DFT results

| compound | symmetry | system | functional | remark | result | lab value |
|---|---|---|---|---|---|---|
| RbAsF6 | R-3 | -2.4% uniaxial strain along [0001] | HSE06@PBE | - | theoretical band gap 7.5 eV | - |
| WMo3N2 | C2/m | -2% biaxial strain in the (010) plane | r2SCAN | - | longest distance from N to its first shell of neighbours 2.150 Å; strain normal to the (010) plane 1.377 % | - |
| InSc2F9 | Cmmm | - | PBEsol | - | density 3.104 g/cm³; mean distance to the nearest neighbour 2.015 Å; lattice constant a 5.741 Å; lattice constant b 17.23 Å; lattice constant c 4.064 Å; mean distance from the In site to its 6 nearest neighbours 2.061 Å | - |
| hexagonal AgB (silver boride) | No. 194 | - | r2SCAN | - | theoretical band gap 0.0 eV | - |
| tetragonal Mo$_{6}$PtAl intermetallic | No. 115 | uniaxial ε_[100] = +3%, ε$_{⊥}$ = 0 | EAM (force field) | - | energy relative to the unstrained cell 17.73 meV/atom; uniaxial stress, positive in tension 11.44 GPa | - |
| orthorhombic AsPSnZn | No. 25 | -0.5% uniaxial deformation along [010] | PET-OMat-S (machine-learned potential) | - | volume 25 Å³/atom | - |
| orthorhombic tridymite (silicon(IV) oxide) | No. 20 | +4.5% uniaxial deformation along [010] | HSE06+D3(BJ)-ATM | - | theoretical band gap 7.2 eV | unstrained SiO2 (amorphous, fused silica): band gap 8.9 eV |
| AgAuGa2O4 | P-6m2 | - | revPBE | doubtful | density of states within about 0.2 eV of the Fermi level 0.039 states/eV per atom | - |
| trigonal MoSTe$_{3}$V | No. 156 | - | rVV10 | - | volume 24 Å³/atom | - |
| trigonal MoVS$_{4}$ (molybdenum vanadium sulfide) | No. 164 | -0.5% uniaxial deformation along [1-100] | LAK | - | density of states within about 0.4 eV of the Fermi level 0.130 states/eV per atom; spin polarisation near the Fermi level -35.27 %; largest spin moment on one atom 0.976 μB | - |
| rhombohedral ordered Mg$_{0.5}$Cd$_{0.5}$Ge$_{0.5}$Si$_{0.5}$O$_{3}$ | No. 146 | +3% biaxial strain parallel to (0001) | mBJ | - | hole mass (harmonic mean over directions) 2.501 m_e | - |
| SnGe | F-43m | - | PBE | without LO-TO splitting | highest zone-center phonon frequency 217 cm-1 | - |
| tetragonal CoPd$_{3}$ intermetallic | No. 123 | - | rSCAN | doubtful: it includes the strain energy of another functional's geometry | formation energy 0.0 eV/atom | - |
| monoclinic ordered MgGe$_{0.5}$Si$_{0.5}$N$_{2}$ | No. 7 | - | PBEsol | - | volume 11 Å³/atom | - |
| orthorhombic ordered Ba$_{0.5}$Sr$_{0.5}$TiO$_{3}$ | No. 38 | - | HSE06 | - | theoretical smallest direct gap 3.779 eV | Ba0.5Sr0.5TiO3 (alloy, Pm-3m): smallest direct gap 3.96 eV (film, optical transmittance) |
| Sc3InN4 | C2/m | C2/m order with 38% unlike pairs | r2SCAN | - | volume 12 Å³/atom | - |
| Mo$_{3}$S$_{4}$Se$_{2}$ | - | 2D sheet | SevenNet-0 (machine-learned potential) | without LO-TO splitting | highest zone-center phonon frequency 422 cm-1 | - |
| tetragonal CNTiV | No. 123 | shear strain of +1.2% between the [001] and [110] directions | LDA | - | density of states within about 0.2 eV of the Fermi level 0.512 states/eV per atom; mean Fermi velocity 5.029 10⁵ m/s; energy relative to the unstrained cell 0.834 meV/atom; shear stress 2.522 GPa | - |
| hexagonal manganese monoselenide | No. 194 | - | PBEsol | not the ground state | lattice constant a 3.755 Å; density 6.472 g/cm³ | MnSe (Fm-3m): density 5.55 g/cm³ (288 K) |
| SnSi3C4 | P-43m | +0.5% uniaxial strain along [111] | PBEsol | without LO-TO splitting | highest zone-center phonon frequency 779 cm-1 | - |
| rhombohedral CNTiW | No. 160 | external pressure of 3 GPa | MS2 | - | volume 10 Å³/atom | - |
| orthorhombic ordered Sn$_{0.5}$Si$_{0.25}$Ge$_{0.25}$O$_{2}$ | No. 47 | -0.5% uniaxial deformation along [100] | PBEsol | - | volume 10 Å³/atom | - |
| tetragonal EuO$_{2}$STi | No. 123 | - | PBEsol | - | volume 15 Å³/atom | - |
| tetragonal CuInSi (copper indium silicide) | No. 107 | - | rev-vdW-DF2 | - | volume 17 Å³/atom | - |
| hexagonal ordered W$_{0.5}$Mo$_{0.5}$S$_{2}$ | No. 187 | +1% biaxial strain parallel to (0001) | PET-OMat-S+D3(BJ) (machine-learned potential) | without LO-TO splitting | highest zone-center phonon frequency 457 cm-1 | - |
| Sn2Si3Ge5 | C2 | - | PET-OMat-S (machine-learned potential) | without LO-TO splitting | highest zone-center phonon frequency 375 cm-1 | - |
| 2H-molybdenum(IV) telluride | - | external pressure of 1 GPa | LDA | - | theoretical smallest direct gap 1.016 eV | MoTe2 (P63/mmc): smallest direct gap 1.06 eV (roughly, as the A exciton's energy, at an unstated temperature, by spectroscopic ellipsometry, on exfoliated multilayer flakes) |
| MgSnSeTe | R3m | - | PET-OMat-S (machine-learned potential) | - | formation energy -0.7 eV/atom | - |
| RuCu | P3m1 | - | MACE-MPA-0 (machine-learned potential) | - | bulk modulus 201 GPa | - |
| orthorhombic Mg$_{3}$SnO$_{4}$ (magnesium tin oxide) | No. 65 | - | MACE-MPA-0 (machine-learned potential) | - | formation energy -2.2 eV/atom | - |
| hexagonal ordered Hf$_{0.5}$Zr$_{0.5}$ | No. 187 | +2% biaxial strain parallel to (0001) | revPBE | - | density of states within about 0.2 eV of the Fermi level 0.891 states/eV per atom; mean Fermi velocity 3.299 10⁵ m/s; energy relative to the unstrained cell 9.807 meV/atom; mean in-plane stress, positive in tension 3.413 GPa | - |
| orthorhombic AlAs$_{2}$I$_{2}$V | No. 38 | -3% uniaxial deformation along [100] | LDA | - | density of states within about 0.4 eV of the Fermi level 0.595 states/eV per atom; largest spin moment on one atom 2.328 μB | - |